With HSE06, we obtain for cubic perovskite TlNiF3 (space group Pm-3m) a lattice constant a of 4.117 Å, a density of 7.615 g/cm³ and a mean distance to the nearest neighbour of 2.229 Å. As measured, it has a = 4.1 Å (cubic perovskite, after heat treatment under high pressure).
Calculations on Ba2MgUO6 (space group Fm-3m) (+1% biaxial strain in the (111) plane) with r2SCAN yield a lattice constant a of 8.429 Å, a density of 7.022 g/cm³, a mean distance to the nearest neighbour of 2.265 Å, a shortest distance from Ba to its first shell of neighbours of 2.956 Å, a longest distance from Ba to its first shell of neighbours of 2.996 Å and a strain normal to the (111) plane of -0.645 %. When unstrained Ba2MgUO6 (Fm-3m) is measured, a = 8.381 Å (experimental value quoted from Galasso).
Calculations on D022 NbPd3 (space group I4/mmm) (at 8 GPa) with r2SCAN yield a lattice constant a of 3.862 Å, a lattice constant c of 7.937 Å, a density of 11.56 g/cm³, a mean distance to the nearest neighbour of 2.731 Å, a shortest distance from Pd to its first shell of neighbours of 2.731 Å and a longest distance from Pd to its first shell of neighbours of 2.769 Å. As measured, NbPd3 (I4/mmm) at ambient pressure has a = 3.87, c = 7.96 Å (diffraction).
Calculations on C7H13Cl2N (space group P212121, no. 19) (at 1 GPa) with r²SCAN+D3(BJ) yield a lattice constant a of 7.805 Å, a lattice constant c of 11.00 Å, a density of 1.529 g/cm³, a mean distance to the nearest neighbour of 1.153 Å, a shortest distance from N to its first shell of neighbours of 1.059 Å and a longest distance from N to its first shell of neighbours of 1.059 Å. Measurements on C7H13Cl2N (P212121) find a = 8.312, b = 9.493, c = 11.608 Å (293 K, diffraction, on the paper's own axes).
With r²SCAN+D3(BJ), we obtain for C11H12FIN4O3 (space group P1, no. 1) (at 2 GPa) a lattice constant a of 5.257 Å, a lattice constant b of 6.605 Å, a lattice constant c of 8.885 Å, a density of 2.306 g/cm³, a mean distance to the nearest neighbour of 1.176 Å and a shortest distance from C to its first shell of neighbours of 1.074 Å. When C11H12FIN4O3 (P1) is measured, a = 5.26, b = 7.157, c = 9.013 Å (single crystal, 293 K, single-crystal X-ray diffraction, on the paper's own axes).
With r2SCAN, we obtain for the magnesium tantalum oxide Mg2Ta2O7 (space group C2/m, no. 12) (-1.5% uniaxial strain along [100]) a lattice constant a of 6.455 Å, a lattice constant b of 8.837 Å, a lattice constant c of 5.312 Å, a density of 5.836 g/cm³, a mean distance to the nearest neighbour of 1.895 Å and a shortest distance from Mg to its first shell of neighbours of 2.007 Å.
With r2SCAN, we obtain for intermetallic Mn2Al (space group I4/mmm, no. 139) a lattice constant a of 2.774 Å, a lattice constant c of 8.801 Å, a density of 6.709 g/cm³, a mean distance to the nearest neighbour of 2.396 Å, a shortest distance from Al to its first shell of neighbours of 2.508 Å and a longest distance from Al to its first shell of neighbours of 2.839 Å.
With r2SCAN, we obtain for Hf6C2B (space group P-31m, no. 162) (P-31m order with 67% unlike pairs) a lattice constant a of 5.731 Å, a lattice constant c of 5.329 Å, a density of 12.11 g/cm³ and a mean distance to the nearest neighbour of 2.279 Å.
With HSE06, we obtain for TaCsAs2O8 (space group C2/m, no. 12) (+1% biaxial strain in the (010) plane) a lattice constant a of 9.058 Å, a lattice constant b of 5.443 Å, a lattice constant c of 9.232 Å, a density of 4.325 g/cm³, a mean distance to the nearest neighbour of 1.827 Å and a shortest distance from As to its first shell of neighbours of 1.632 Å.
Calculations on CrTiNbN3 (space group P3m1) with PBEsol yield a lattice constant a of 3.004 Å, a lattice constant c of 7.232 Å, a density of 6.898 g/cm³, a mean distance to the nearest neighbour of 2.087 Å, a shortest distance from N to its first shell of neighbours of 2.055 Å and a longest distance from N to its first shell of neighbours of 2.189 Å.
Calculations on the calcium silver germanide Ca4Ag3Ge (space group R-3m, no. 166) (at 4.5 GPa) with r2SCAN yield a lattice constant a of 5.016 Å, a lattice constant c of 24.88 Å, a density of 5.113 g/cm³, a mean distance to the nearest neighbour of 3.048 Å, a shortest distance from Ca to its first shell of neighbours of 3.031 Å and a longest distance from Ca to its first shell of neighbours of 3.558 Å.
With r2SCAN, we obtain for InNbO4 (indium niobate) (space group P2/c, no. 13) (+0.8% uniaxial strain along [100]) a lattice constant a of 4.901 Å, a lattice constant b of 5.783 Å, a lattice constant c of 5.143 Å, a density of 6.191 g/cm³, a mean distance to the nearest neighbour of 1.956 Å and a shortest distance from In to its first shell of neighbours of 2.122 Å. Experiment gives InNbO4 (P2/c) a = 4.836, b = 5.771, c = 5.144 Å (powder X-ray diffraction, on the paper's own axes).
With HSE06, we obtain for Cs4K2SbP (space group P-6m2) a lattice constant a of 6.076 Å, a lattice constant c of 11.76 Å, a density of 3.368 g/cm³, a mean distance to the nearest neighbour of 3.651 Å, a shortest distance from Cs to its first shell of neighbours of 3.748 Å and a longest distance from Cs to its first shell of neighbours of 4.076 Å.
Calculations on Sn2In6Ag2AuCu5 (space group Fmm2, no. 42) (-1.2% biaxial strain in the (010) plane) with r2SCAN yield a lattice constant a of 7.133 Å, a lattice constant b of 8.563 Å, a lattice constant c of 19.80 Å, a density of 9.100 g/cm³, a mean distance to the nearest neighbour of 2.665 Å and a shortest distance from Ag to its first shell of neighbours of 2.670 Å.
Calculations on Al3Mo2Cu (space group P4/mmm) (+2% biaxial strain in the (001) plane) with r2SCAN yield a lattice constant a of 3.347 Å, a lattice constant c of 8.140 Å, a density of 6.124 g/cm³, a mean distance to the nearest neighbour of 2.626 Å, a shortest distance from Mo to its first shell of neighbours of 2.484 Å and a longest distance from Mo to its first shell of neighbours of 2.828 Å.
With r²SCAN+D3(BJ), we obtain for PtNb2S6 (space group C2/m) (at 4.5 GPa) a lattice constant a of 11.21 Å, a lattice constant b of 3.228 Å, a lattice constant c of 9.629 Å, a density of 5.970 g/cm³, a mean distance to the nearest neighbour of 2.381 Å and a shortest distance from Pt to its first shell of neighbours of 2.311 Å.
Calculations on the scandium iridium oxide Sc3IrO6 (space group R-3, no. 148) (+1% biaxial strain in the (0001) plane) with r2SCAN yield a lattice constant a of 8.969 Å, a lattice constant c of 10.27 Å, a density of 5.893 g/cm³, a mean distance to the nearest neighbour of 2.066 Å, a shortest distance from Ir to its first shell of neighbours of 2.062 Å and a longest distance from Ir to its first shell of neighbours of 2.097 Å.
Calculations on tetragonal cesium lead bromide with HSE06 yield a lattice constant a of 8.272 Å, a lattice constant c of 6.034 Å, a density of 4.663 g/cm³, a mean distance to the nearest neighbour of 3.158 Å, a shortest distance from Br to its first shell of neighbours of 3.008 Å and a longest distance from Br to its first shell of neighbours of 3.017 Å. Experiment gives CsPbBr3 (orthorhombic, Pnma) a density of 4.87 g/cm³ (300 K).
Calculations on H6SeSBr2 (space group R3m, no. 160) (+0.5% biaxial strain in the (0001) plane) with HSE06+D3 yield a lattice constant a of 5.582 Å, a lattice constant c of 18.29 Å, a density of 2.796 g/cm³, a mean distance to the nearest neighbour of 1.608 Å, a shortest distance from Br to its first shell of neighbours of 2.225 Å and a longest distance from Br to its first shell of neighbours of 2.269 Å.
With PBEsol, we obtain for intermetallic PtNi7 (space group Cmmm, no. 65) a lattice constant a of 5.008 Å, a lattice constant b of 9.996 Å, a lattice constant c of 3.527 Å, a density of 11.40 g/cm³, a mean distance to the nearest neighbour of 2.450 Å and a shortest distance from Ni to its first shell of neighbours of 2.430 Å.
Calculations on intermetallic La3Li2Sn2 (space group Immm, no. 71) (+2.4% biaxial strain in the (001) plane) with r2SCAN yield a lattice constant a of 4.753 Å, a lattice constant b of 4.860 Å, a lattice constant c of 18.53 Å, a density of 5.184 g/cm³, a mean distance to the nearest neighbour of 2.924 Å and a shortest distance from Sn to its first shell of neighbours of 2.762 Å.
Calculations on GaCdAgTe2Se (space group Cc, no. 9) with HSE06 yield a lattice constant a of 7.727 Å, a lattice constant b of 13.10 Å, a lattice constant c of 7.700 Å, a density of 5.701 g/cm³, a mean distance to the nearest neighbour of 2.578 Å and a β of the conventional cell of 111.0 °.
Calculations on intermetallic Fe3Co3Pd2 (space group Fmmm, no. 69) with PBEsol yield a lattice constant a of 7.203 Å, a lattice constant b of 7.276 Å, a lattice constant c of 7.291 Å, a density of 9.686 g/cm³ and a mean distance to the nearest neighbour of 2.560 Å.
With HSE06, we obtain for cubic Hf3N4 (space group I-43d) (-2.4% uniaxial strain along [111]) a lattice constant a of 6.678 Å, a density of 13.20 g/cm³, a mean distance to the nearest neighbour of 2.176 Å, a shortest distance from Hf to its first shell of neighbours of 2.172 Å, a longest distance from Hf to its first shell of neighbours of 2.514 Å and a mean transverse strain of 0.800 %. As measured, unstrained Hf3N4 (I-43d) has a = 6.702 Å (powder). As measured, unstrained Hf3N4 (cubic (c-Hf3N4), I-43d) has a density of 13.06 g/cm³.
Calculations on the niobium gallium sulfide Nb4GaS8 (space group F-43m, no. 216) (at 8 GPa) with r2SCAN yield a lattice constant a of 9.774 Å, a density of 4.964 g/cm³, a mean distance to the nearest neighbour of 2.334 Å, a shortest distance from Ga to its first shell of neighbours of 2.240 Å, a longest distance from Ga to its first shell of neighbours of 2.240 Å and a change in volume of -7.342 %. Experiment gives Nb4GaS8 (F-43m) at ambient pressure a = 9.985 Å (293 K, diffraction).
Calculations on Ba4Ta2O9 (space group P63/m) (+2.4% uniaxial strain along [1-100]) with HSE06 yield a lattice constant a of 6.189 Å, a lattice constant c of 16.36 Å, a density of 6.562 g/cm³, a mean distance to the nearest neighbour of 2.146 Å, a shortest distance from Ta to its first shell of neighbours of 1.892 Å and a longest distance from Ta to its first shell of neighbours of 1.897 Å. As measured, unstrained Ba4Ta2O9 (P63/m) has a = 6.189, c = 16.128 Å (diffraction).
Calculations on chalcopyrite zinc germanium phosphide (space group I-42d, no. 122) with HSE06 yield a lattice constant a of 5.471 Å, a lattice constant c of 10.74 Å, a density of 4.133 g/cm³, a mean distance to the nearest neighbour of 2.342 Å, a shortest distance from Zn to its first shell of neighbours of 2.379 Å and a longest distance from Zn to its first shell of neighbours of 2.379 Å. As measured, it has a = 5.465 Å and a density of 4.12 g/cm³ (single crystal).
With r2SCAN, we obtain for Ni4La2Sb2CN (space group C2/m, no. 12) (-0.75% uniaxial strain along [010]) a lattice constant a of 12.04 Å, a lattice constant b of 3.931 Å, a lattice constant c of 7.000 Å, a density of 7.841 g/cm³, a mean distance to the nearest neighbour of 2.135 Å and a shortest distance from N to its first shell of neighbours of 1.913 Å.
With r2SCAN, we obtain for Hf3Sn (space group Cmcm) a lattice constant a of 6.140 Å, a lattice constant b of 10.98 Å, a lattice constant c of 5.071 Å, a density of 12.70 g/cm³ and a mean distance to the nearest neighbour of 3.048 Å.
Calculations on NiCu9 (space group Cm) with r2SCAN yield a lattice constant a of 15.47 Å, a lattice constant b of 2.525 Å, a lattice constant c of 6.000 Å, a density of 9.213 g/cm³, a mean distance to the nearest neighbour of 2.507 Å and a β of the conventional cell of 104.1 °.
Calculations on LaAgSbF (space group P4/nmm) (-2% uniaxial strain along [001]) with r2SCAN yield a lattice constant a of 4.326 Å, a lattice constant c of 9.090 Å, a density of 7.565 g/cm³, a mean distance to the nearest neighbour of 2.735 Å, a shortest distance from Ag to its first shell of neighbours of 2.850 Å and a longest distance from Ag to its first shell of neighbours of 3.059 Å.
Calculations on Ni5CrC2N2 (space group Cm, no. 8) with r2SCAN yield a lattice constant a of 9.559 Å, a lattice constant b of 2.711 Å, a lattice constant c of 6.739 Å, a density of 7.585 g/cm³, a mean distance to the nearest neighbour of 1.934 Å and a β of the conventional cell of 94.80 °.